Computed values

HISS predicts that Cr2InGaO8 in Imm2 has a maximum spin magnetic moment on a single atom of 1.129 Bohr magnetons.

r2SCAN+rVV10 gives VMg5O6 in C2/m a maximum spin magnetic moment on a single atom of 2.366 Bohr magnetons.

vdW-DF-cx predicts that Co2GeS4 in I-42m has a maximum spin magnetic moment on a single atom of 1.094 Bohr magnetons.

HSE06 predicts that MgRuO4F in C2/m has a maximum spin magnetic moment on a single atom of 0.428 Bohr magnetons.

rev-vdW-DF2+U predicts that CuV2O6 in P-1 (+1% uniaxial strain along [001]) has a maximum spin magnetic moment on a single atom of 0.751 Bohr magnetons. Experimentally, unstrained CuV2O6 (triclinic, P-1) has an ordered moment of 0.7 μB (for Cu, 0 K, powder neutron diffraction with NMR extrapolation).

LDA+U predicts that MnBa2O2Cl2 in I4/mmm (remark: not the ground state) has a maximum spin magnetic moment on a single atom of 4.531 Bohr magnetons.

SCAN+rVV10 gives RuRb4O4 in C2/m a maximum spin magnetic moment on a single atom of 1.333 Bohr magnetons.

PBEsol+SOC predicts that CrSrF6 in P312 has a maximum spin magnetic moment on a single atom of 1.898 Bohr magnetons and a maximum magnitude of the site-projected orbital moment of 0.190 Bohr magnetons.

r2SCAN+rVV10 gives MnFrBr2Cl in Cmcm (remark: not the ground state) a maximum spin magnetic moment on a single atom of 4.535 Bohr magnetons and an alloy formation enthalpy from the P63/mmc parent compounds FrMnCl3 and FrMnBr3 of 3.076 meV/atom.

LDA predicts that stannite-type CuMn2InSe4 in I-42m (-1.5% biaxial strain in the (001) plane) has a maximum spin magnetic moment on a single atom of 4.534 Bohr magnetons.

r2SCAN+D3(BJ) gives VHfI6 in C2/m a maximum spin magnetic moment on a single atom of 2.635 Bohr magnetons.

r2SCAN50 gives Nb2MnO6 in C2/m a maximum spin magnetic moment on a single atom of 4.674 Bohr magnetons.

r2SCAN predicts that MnRb2Cl4Br2 in I4/mmm (constrained to the K2MnCl4Br2 lattice) has a maximum spin magnetic moment on a single atom of 3.056 Bohr magnetons.

optB86b-vdW gives ordered MgScMo0.5W0.5O4 in C2/m (remark: not the ground state; doubtful: the run may have ended in a false, metastable or unconverged electronic or spin state) a maximum spin magnetic moment on a single atom of 0.043 Bohr magnetons.

rMS-RPBEl gives Fe2P2O7 in C2/m a maximum spin magnetic moment on a single atom of 3.676 Bohr magnetons.

HSE06 gives VZn2O4 in Fd-3m a maximum spin magnetic moment on a single atom of 1.108 Bohr magnetons.